Computed values

## S2 Se2 Sn1 Zr1 in Pm, monoclinic, two-dimensional crystal, 1L
LDA results
remark: doubtful
work function φ: 6.23 eV

## Al2 O3 in R-3, rhombohedral, neutral Al-site vacancy (site 3 of 3), 40-site supercell, μ_O at the O-rich limit
r²SCAN+rVV10 results
remark: doubtful: it includes the strain energy of another functional's geometry
defect formation enthalpy ΔH_f: 3.58 eV

## O5 Ta2(010) surface in Pmmn, orthorhombic, 13.1 Å thick layer
HSE06@PBE results
theoretical direct band gap: 3.897 eV
measured: bulk O5 Ta2 (Amm2): band gap = 4.0 eV (powder, diffuse reflectance)

## ZrGeO4 in Cmmm
LDA results
maximum zone-centre phonon frequency ω_max of the modelled cell: 801.1 1/cm